[PBEsol] LaZn3 [Pm-3m, cubic] (remark: without LO-TO splitting): highest-frequency Γ mode without LO–TO splitting = 154 cm^-1
[HSE06@PBE] hexagonal lanthanum(III) oxide [P-3m1, trigonal], ε_biax = -2.4% in the (0001) plane: calculated minimum direct band gap = 5.811 eV; vs experiment: La2O3 (C-form, Ia-3): optical gap 5.6 eV (film, onset of strong absorption, UV absorption edge)
[PBE] HfTaC2 [P4/mmm, tetragonal]: density of states N(E) averaged over approximately E_F ± 0.2 eV = 0.267 states/eV per atom, Fermi velocity averaged over the Fermi surface = 7.952 10⁵ m/s
[revTPSS] AgBiTe2 (silver bismuth ditelluride) [R-3m, rhombohedral]: density of states N(E) averaged over approximately E_F ± 0.2 eV = 0.148 states/eV per atom
[HSE06@PBE] InBN2 [P-4m2]: calculated energy gap = 1.96 eV
[r²SCAN] β-NiZn [Pm-3m]: E_form = -0.24 eV/atom
[PBEsol] GaAlN2 [P3m1, trigonal], ε_biax = +3% in the (0001) plane: strain energy E_s = 25.28 meV/atom, average in-plane stress (tensile positive) = 11.89 GPa
[PBEsol] GaAl2P3 [P3m1, trigonal]: min. optical phonon freq. at Γ (imag. as negative) = 78.54 cm^-1, average lattice thermal conductivity at 300 K = 45.83 W/(m K), lattice contribution to the thermal conductivity normal to the c axis at 300 K = 51.62 W/(m K), phonon thermal conductivity along the c-axis at 300 K = 34.26 W/(m K), mean phonon thermal conductivity κ_ph at 300 K, excluding phonon-isotope scattering = 46.88 W/(m K)
[LDA] In3As2Sb [I-4m2, tetragonal]: E_form = -0.15 eV/atom
[PBEsol] cadmoselite (cadmium(II) selenide), at a pressure of 4 GPa: hole eff. mass (directional harmonic avg.) = 0.182 m0, arithmetic mean of the Voigt and Reuss shear moduli = 11.54 GPa, aggregate Young's modulus Y (VRH) = 32.84 GPa, C11 = 85.76 GPa, C12 = 66.07 GPa; vs experiment: CdSe (P63mc) at ambient pressure: hole mass 0.6 m_e, shear modulus 15.29 GPa (polycrystal, 295 K, from pulse-echo speeds of sound), Young's modulus 42 GPa; CdSe (hexagonal, P63mc) at ambient pressure: C11 70.46 GPa (single crystal, 298 K); CdSe (wurtzite, P63mc) at ambient pressure: C12 46.09 GPa (single crystal, 298 K, adiabatic)
[r²SCAN] AgGaSn [R3m, rhombohedral]: E_form = 0.19 eV/atom
[LDA] NaLiSe [F-43m, cubic]: average volume per atom = 21.3 A^3/atom